According to HSE06, AuCu2Hf2In2Ni [P-4m2] has a V/N of 16.7 Å3/atom.
According to MACE-MPA-0 (machine-learned potential), ordered In0.2Ga0.8P0.2Sb0.8 [I-4] has a V/N of 28.7 Å3/atom.
According to PET-OMat-S+D3(BJ) (machine-learned potential), alpha-MnMoO4-type chromium(III) vanadate [C2/m] (1.5 GPa) has a V/N of 12.1 Å3/atom. As measured, CrVO4 (C2/m) at ambient pressure has a volume of 11.66 Å³/atom (293 K, diffraction).
At the HSE06 level, Cu3Fe [I4/mmm] shows a V/N of 12.5 Å3/atom.
At the PBEsol level, gamma′-AlPt3 ((110) plane strained biaxially by +0.8%) shows a V/N of 14.7 Å3/atom.
According to PBEsol, GaSe2 [P1] (+0.8% uniaxial deformation along [100]) has a V/N of 24.0 Å3/atom.
At the r2SCAN level, Mo5Nb2 [C2/m] ((001) plane strained biaxially by +3%) shows a V/N of 16.8 Å3/atom.
According to HSE06, BRhRuTi [F-43m] has a V/N of 11.9 Å3/atom.
At the HSE12s level, Cu7W [Fm-3m] shows a V/N of 12.8 Å3/atom.
At the EAM (force field) level, CoNi3Ti4 [P-1] (P-1 configuration, 38% heteroatomic pairs) (remark: doubtful: it relaxed to a cell whose proportions differ from the given one's by over 8%) shows a V/N of 14.2 Å3/atom.
According to GFN1-xTB (tight binding), WSe2 (tungsten(IV) selenide) [P-6m2] ((0001) plane strained biaxially by -1.5%) (remark: doubtful: it relaxed to a cell whose proportions differ from the given one's by over 8%) has a V/N of 18.9 Å3/atom. When unstrained WSe2 (P63/mmc) is measured, the volume is 20.15 Å³/atom (diffraction).
At the rev-vdW-DF2 level, InSb4Se7 [P-3m1] shows a V/N of 26.7 Å3/atom.